DFT results

We ran r2SCAN on tetragonal intermetallic Mn2Ir in P4/mmm and found that its average volume per atom is 13.9 Å3/atom.

We ran r2SCAN on BaPuO3 in Pnma and found that its average volume per atom is 16.9 Å3/atom. As measured, BaPuO3 (Pnma) has a volume of 16.84 Å³/atom (diffraction).

We ran HSEsol on LiCuZnTe2 in P-4m2 and found that its average volume per atom is 22.9 Å3/atom.

We ran r2SCAN on tetragonal calcium iridium phosphide CaIr2P2 in I4/mmm (non-spin-polarized) and found that its average volume per atom is 15.6 Å3/atom. Measurements on CaIr2P2 (P3221) find a volume of 17.74 Å³/atom (diffraction).

When monoclinic manganese osmium nitride MnOsN2 in Pc is calculated with r2SCAN, the average volume per atom is 11.0 Å3/atom.

When orthorhombic titanium tantalum phosphide TiTaP in Pnma is calculated with PBE, the average volume per atom is 15.5 Å3/atom.

When tetragonal rubidium aluminum antimonide RbAlSb2 in P-42_1m is calculated with r2SCAN+rVV10, the average volume per atom is 39.1 Å3/atom.

When hexagonal intermetallic Mg2CoNi3 in P6_3/mmc (non-spin-polarized) is calculated with r2SCAN, the average volume per atom is 12.7 Å3/atom.